Calculated properties

orthorhombic LaTeCl (Pnma, #62)
functional: r2SCAN
unit-cell parameter a: 8.000 Å
cell length b: 4.540 Å
unit-cell edge length c: 9.466 Å
measured: a = 7.952, b = 4.508, c = 9.404 Å (X-ray diffraction, on the paper's own axes)